Simulation summary

PBE gives TiCo₂Al (P4/mmm, #123) ((001)-plane biaxial strain: -1%) a net magnetic moment of 0.25 μB/atom. Experimentally, unstrained TiCo2Al (Fm-3m) has a saturation moment per atom of 0.1875 μB (5 K, SQUID magnetometry).

PBEsol gives Nd₂NiO₄ (Fmmm, #69) (under 5 GPa pressure) a net magnetic moment of 0.00 μB/atom.

PBE+D3(BJ) gives Sn2VSe3Te3 (P3m1) a net magnetic moment of 0.14 μB/atom.

PBE+U predicts that K₂Fe₂Zn₄O₇ (P4₂/mnm, #136) has a net magnetic moment of 0.00 μB/atom.